Calculations on SeO2 in Pmc21 (-1% biaxial strain in the (010) plane) with rev-vdW-DF2 (remark: doubtful: it relaxed to a cell whose proportions differ from the given one's by over 8%) yield a volume of 14.1 Å³/atom. In the lab, unstrained SeO2 (P42/mbc) shows a volume of 14.65 Å³/atom (173 K, diffraction).
Calculations on C<sub>30</sub>H<sub>12</sub>S<sub>4</sub> in P-1 with rVV10 (remark: without LO-TO splitting) yield a highest zone-center phonon of 3178 cm-1.
With SevenNet-0 (machine-learned potential), we obtain for Mg<sub>2</sub>CdS<sub>2</sub>Te in P3m1 a formation energy of -0.92 eV/atom.
With DFT (LDA), we obtain for CaSnO3 in P4/mbm a formation energy of -2.56 eV/atom.
Calculations on ordered Ga<sub>0.5</sub>Al<sub>0.5</sub>Te<sub>0.375</sub>Se<sub>0.125</sub>S<sub>0.5</sub> in P3m1 (-4.5% uniaxial strain along [11-20], other dimensions held) with rev-vdW-DF2 yield an energy relative to the unstrained cell of 16.39 meV/atom and a uniaxial stress, positive in tension of -4.697 GPa.
With DFT (r2SCAN), we obtain for TaTiAl10 in R-3 (-1.5% biaxial strain in the (11-20) plane) a volume of 15.6 Å³/atom.
With DFT (r2SCAN), we obtain for Sr<sub>4</sub>CrFeO<sub>6</sub> in C2/m (-1.6% uniaxial strain along [001]) a volume of 14.8 Å³/atom.
Calculations on CrRePt<sub>6</sub> in P4/mmm with LDA (VWN) yield a density of states within about 0.2 eV of the Fermi level of 0.994 states/eV per atom, a spin polarisation near the Fermi level of 26.83 % and a largest spin moment on one atom of 3.028 μB.
With DFT (LDA), we obtain for SiSn in Cm (-1% biaxial strain in the (001) plane) a computed band gap of 0.00 eV.
With DFT (PBEsol), we obtain for rutile VO2 in P42/mnm (+1.5% shear strain between [110] and [001]) a magnetic moment of 0.33 μB/atom.
With GAM, we obtain for TiNbNi<sub>2</sub>Cu in Ama2 a volume of 14.2 Å³/atom.
Calculations on AuAl<sub>8</sub> in I4/mmm (+1.5% biaxial strain in the (100) plane) with WC yield a computed band gap of 0.00 eV.